Computed values

PdPt5V4 in P4/mmm was studied in PET-MAD-S 1.6 (machine-learned potential), where its volume per atom equals 14.2 Å^3/atom.
Within DFT (PBEsol), AlHf3 in Pm-3n is found to have a compression modulus of 115 GPa.
Within r2SCAN meta-GGA, HfCo2NiSi5 in P3m1 is found to have a unit-cell edge length a of 3.845 angstrom, a unit-cell parameter c of 9.695 angstrom, a ρ_calc of 6.628 g/cm^3, an average distance from each atom to its closest neighbor of 2.310 angstrom, a d_min(Si–first shell) of 2.234 angstrom and a longest Si–X distance (X = first-shell neighbor) of 2.857 angstrom.
Within PET-OMat-S (machine-learned potential), Ga3Pt2Mg2 in C2/m is found to have a heat of formation of -0.64 eV/atom.
B6As5Sb in Pm (-3% biaxial strain in the (100) plane) was studied in GLLB-SC, where its conduction-band effective mass equals 0.32 m0.
Within HSE06 hybrid DFT, mercuric sulfide in R3m is found to have a theoretical VBM–CBM gap of 0.43 eV. When HgS (P3221) is measured, the band gap is 2.0 eV.
Mg2Pb2SSe3 in P4mm (at p = 1.5 GPa) was studied in DFT (PBEsol), where its theoretical VBM–CBM gap equals 0.83 eV.
Pt3CaB in P4mm was studied in TM, where its volume per atom equals 15.5 Å^3/atom.
Ga4Pd2Sc in R-3m was studied in r2SCAN meta-GGA, where its ρ_calc equals 7.643 g/cm^3, its average distance from each atom to its closest neighbor equals 2.587 angstrom, its unit-cell edge length a equals 4.342 angstrom, its unit-cell parameter c equals 21.42 angstrom and its average nearest-neighbor distance at the 11-coordinate Pd site equals 2.781 angstrom.
Within OFR2, IrTa in Cmcm is found to have a volume per atom of 16.2 Å^3/atom. In the lab, IrTa (Pmma) shows a volume of 15.47 Å³/atom (diffraction).
Within r2SCAN meta-GGA, Mn6C2O in P-421m is found to have a magnetization M of 2.07 μ_B/atom.
C20H13Br2N in P-1 was studied in DFT-LDA (remark: doubtful: it includes the strain energy of another functional's geometry), where its heat of formation equals -0.02 eV/atom.
Within SCAN, Na2HCl in P4/mmm is found to have a heat of formation of -1.13 eV/atom.
Within HSE06+D3, C6FCl2N3O6 in C2 (at 1.5 GPa) is found to have a volume per atom of 13.5 Å^3/atom.
Sc2B3N5 in I-4m2 was studied in SCAN+rVV10, where its volume per atom equals 8.7 Å^3/atom.
Within DFT-LDA, CdHg4Se5 in I-4 (remark: without LO-TO splitting) is found to have a maximum zone-center phonon frequency (no LO-TO splitting) of 208 cm-1.
C4H8N2Te4 in C2/m was studied in r²SCAN+D3(BJ), where its ρ_calc equals 3.454 g/cm^3, its average distance from each atom to its closest neighbor equals 1.329 angstrom, its unit-cell edge length a equals 11.37 angstrom, its b lattice parameter equals 14.18 angstrom, its unit-cell parameter c equals 3.549 angstrom and its angle between the a and c axes of the conventional cell equals 92.74 degrees.
CsKLaBiS4 in P2/m was studied in DFT (PBEsol), where its theoretical VBM–CBM gap equals 2.00 eV.
Within DFT-LDA, CdMg3KP3 in Pmm2 is found to have a conduction-band effective mass of 0.40 m0.
Mo4W3 in I4/mmm was studied in optPBE-vdW, where its volume per atom equals 16.1 Å^3/atom.
Within DFT-LDA, Pt3NiS4 in Fmmm is found to have a volume per atom of 17.3 Å^3/atom.
Within r²SCAN+D3(BJ), β-krypton difluoride (at p = 3 GPa) is found to have a conduction-band effective mass of 0.87 m0.
Within r²SCAN+rVV10, C4H5N3O5 in P-1 (remark: doubtful: it includes the strain energy of another functional's geometry) is found to have a heat of formation of -0.54 eV/atom.
Within DFT (PBEsol), BiLa4SbSe2 in P2/m is found to have a unit-cell edge length a of 7.639 angstrom, a b lattice parameter of 4.444 angstrom, a unit-cell parameter c of 7.700 angstrom, a ρ_calc of 7.044 g/cm^3, an average distance from each atom to its closest neighbor of 3.096 angstrom and an angle between the a and c axes of the conventional cell of 109.7 degrees.